DFT-PBE predicts that cubic NiPdRh4S8 (F-43m) ((001) biaxial strain, ε = -2.4%) has a DOS within ~0.4 eV of E_F of 0.602 states/eV per atom, an E_strain of 9.769 meV per atom and a ⟨σ_∥⟩ (tension positive) of -3.684 GPa. When unstrained Tm (P63/mmc) is measured, the volume is 30.10 Å³/atom (diffraction). DFT (LDA) gives hcp Tm (P63/mmc) (+1.5% biaxial strain in the (0001) plane) a volume per atom of 28.9 A^3/atom. In experiments on InI (Cmcm), the volume is 37.20 Å³/atom (diffraction). SCAN predicts that hexagonal InI (P63/mmc) has a volume per atom of 53.0 A^3/atom. SevenNet-l3i5 (machine-learned potential) gives ScPb2NbO6 (Pmm2) (remark: without LO-TO splitting) an ω_max(Γ) of 695 cm-1. PW91 gives tetragonal Ba2AlVSe6 (P4/mmm) (remark: doubtful: it includes the strain energy of another functional's geometry) a heat of formation of -1.09 eV atom⁻¹. Experiment gives unstrained PbSb2O6 (P-31m) a volume of 14.54 Å³/atom (diffraction). PET-MAD-S 1.6 (machine-learned potential) predicts that PbSb2O6 (P-31m) (+1% biaxial strain in the (11-20) plane) has a volume per atom of 15.0 A^3/atom. DFT (LDA) gives Zr2TiSSe5 (Cm) a theoretical bandgap energy of 0.00 eV. DFT-HSE06 predicts that orthorhombic Na2LiS3 (Amm2) ((001) biaxial strain, ε = +1%) has a theoretical minimum direct band gap of 2.754 eV. DFT-PBEsol gives Cs2InCuO2 (C2/m) a bulk modulus of 13 GPa. DFT-PBEsol gives monoclinic ScCu2AlO4 (C2/m) (sheared by +2.25% between the [010] and [100] axes) an avg. NN distance r_NN of 1.882 Å, a shortest Cu–neighbor distance in the first coordination shell of 1.845 Å and a d_max from Cu to its first coordination shell of 1.847 Å. DFT-PBE predicts that tetragonal NaLiI6O16 (P-4) ((100) biaxial strain, ε = +1.6%) has a c of 6.126 Å. DFT-PBE gives Li4PbSe2I2 (P4/mmm) (+2.4% uniaxial strain along [100]) (remark: without LO-TO splitting) an ω_max(Γ) of 410 cm-1.